First-principles data

- ordered Sn2Si0.5Ge0.5As4 in #6: DFT-PBE electronic density of states near the Fermi level (within about 0.4 eV) 0.327 states/eV per atom
- FeLi3N2 in #72, +0.5% uniaxial strain along [010]: DFT-PBEsol mean atomic volume 8.6 Å3/atom
- orthorhombic perovskite CoNaF3: PBE+U unit cell dimension a 5.669 Å, unit-cell edge length b 7.851 Å, unit cell dimension c 5.483 Å; vs experiment: a = 5.606, b = 7.786, c = 5.422 Å (293 K, diffraction, on the paper's own axes)
- RuSi2 in Fm-3m: r2SCAN+rVV10 electronic density of states near the Fermi level (within about 0.2 eV) 0.690 states/eV per atom, ⟨v_F⟩ 6.033 10⁵ m/s
- rhombohedral Al4C3, +3% biaxial strain in the (0001) plane, other dimensions held: DFT-PBE average nearest-neighbor distance 2.004 Å, shortest bond length from C to its first coordination sphere 1.938 Å, distance from C to its farthest first-shell neighbor 2.232 Å
- Cu3CsS2 in #164, -4.5% uniaxial strain along [1-100], other dimensions held: r2SCAN+D3(BJ) reciprocal of the direction-averaged inverse hole effective mass 0.651 m_0
- LaHg2 in P6/mmm, on the lattice of LaGa2: DFT (LDA) minimum optical phonon frequency ω_min at the Γ point (imaginary modes negative) -88.73 1/cm
- HfZrSe6, sheet, +3% biaxial strain in its plane: DFT-PBEsol E_strain 15.33 meV atom⁻¹, average in-plane stress (tensile positive) 3.149 N/m
- TaFePb2O6 in #123, +1.6% biaxial strain in the (001) plane: DFT (LDA) (remark: not the ground state) electronic density of states near the Fermi level (within about 0.2 eV) 0.328 states/eV per atom, spin polarization near the Fermi level -53.71 %, maximum atom-resolved spin moment 2.916 μB; vs experiment: unstrained TaFePb2O6 (alloy, R3m): ordered moment = 3.08 μB (for Fe, 10 K, neutron powder diffraction)
- L12 PtFe3: SevenNet-0 (machine-learned potential) mean atomic volume 13.1 Å3/atom; vs experiment: volume = 12.97 Å³/atom (diffraction)
- Sn3N4 in #220: MACE-MPA-0 (machine-learned potential) Hill shear modulus 39.65 GPa, E_Hill 106.3 GPa, single-crystal elastic constant C11 136.1 GPa, single-crystal elastic constant C12 98.93 GPa, single-crystal elastic constant C44 65.48 GPa; vs experiment: Sn3N4 (γ, spinel, Fd-3m): shear modulus = 64 GPa (nanoindentation)
- Se in #154, at 4.5 GPa: DFT-PBEsol mean atomic volume 21.4 Å3/atom; vs experiment: Se (P21/c) at ambient pressure: volume = 29.81 Å³/atom (299 K, diffraction)